Calculated properties

According to GW (G0W0 from r2SCAN), Be2Zn3Se5 (No. 160) has a calculated minimum direct band gap of 3.332 eV.
At the HSE12s level, SiH3I (No. 31) (same cell size and shape as SiH3Br) shows a calculated minimum direct band gap of 4.694 eV.
At the DFT-HSE06 level, RbAgZnS2 (No. 15) shows a calculated minimum direct band gap of 2.202 eV. As measured, RbAgZnS2 (alloy, I4/mmm) has a band gap of 2.05 eV (UV-vis diffuse reflectance).
According to TPSSh, AuGaS2 (No. 9) has a calculated minimum direct band gap of 2.470 eV.
According to DFT-PBEsol, ordered RbCuS0.5Se0.5 (No. 38) (same cell size and shape as Cs2Cu2SSe) has a calculated minimum direct band gap of 1.449 eV.
According to r2SCANh, YAgSe2 (No. 164) has a calculated minimum direct band gap of 2.230 eV.
According to DFT-HSE06, LiSrAs (P63/mmc) has a calculated minimum direct band gap of 1.939 eV and a median of the optical transition energies of 4.415 eV.
According to mBJ, GaIn2AlN4 (I-4) has a calculated minimum direct band gap of 1.978 eV.
According to DFT-HSE06, barium triselenide (No. 7) (remark: doubtful: it relaxed to a cell whose proportions differ from the given one's by over 8%) has a calculated minimum direct band gap of 1.656 eV and a hole effective mass mh* harmonically averaged over directions of 0.802 mₑ. As measured, BaSe3 (P-421m) has a smallest direct gap of 1.7 eV (powder, optical absorption edge).
At the DFT (LDA) level, Au3TaSSe3 (No. 160) shows a calculated minimum direct band gap of 0.742 eV.
At the WC level, CuCNO (No. 186) shows a calculated minimum direct band gap of 1.528 eV.
According to HSE06+D3(BJ), CF5NS2 (P-1) (at 2 GPa) has a calculated minimum direct band gap of 4.617 eV.
At the sX-LDA level, ordered Cd0.25Zn0.5Hg0.25Se0.25Te0.75 (No. 8) (biaxial ε∥ = +2%, (001) plane) shows a calculated minimum direct band gap of 0.920 eV.
According to DFT-HSE06, LiAlS2 (R-3m) has a calculated minimum direct band gap of 3.447 eV.
According to mBJ, cesium silver bismuth chloride double perovskite has a calculated minimum direct band gap of 3.502 eV.
At the DFT-PBEsol level, Be3Zn2Te5 (R3m) shows a calculated minimum direct band gap of 2.122 eV.
At the DFT-HSE06 level, KAuS (No. 63) (remark: doubtful: it relaxed to a cell whose proportions differ from the given one's by over 8%) shows a calculated minimum direct band gap of 3.270 eV.
At the DFT-HSE06 level, MgGa2Se4 (P-42m) shows a calculated minimum direct band gap of 2.274 eV. Measurements on MgGa2Se4 (defect chalcopyrite-like, tetragonal, I-4) find a band gap of 2.96 eV (powder, 300 K, UV-Vis-NIR diffuse reflectance).
According to TPSS, Ba2AgSb (No. 160) has a calculated minimum direct band gap of 0.737 eV.
At the CAM-B3LYP level, B2AsP (No. 115) shows a calculated minimum direct band gap of 4.977 eV.
According to DFT (LDA), Zn2InNO2 (Cmc21) has a calculated minimum direct band gap of 0.313 eV.
According to DSH, silver antimony sulfide (No. 62) has a calculated minimum direct band gap of 2.175 eV. As measured, AgSbS2 (miargyrite, monoclinic, Cc) has a band gap of 1.72 eV (powder, diffuse reflectance spectroscopy).
According to evGW0@r2SCAN, OII-hafnia (biaxial ε∥ = +2.4%, (001) plane) has a calculated minimum direct band gap of 5.034 eV. Experiment gives unstrained HfO2 (phase not stated) a smallest direct gap of 5.9 eV.
According to B1WC, InAl5AsSb5 (No. 156) (at p = 1.5 GPa) has a calculated minimum direct band gap of 1.418 eV.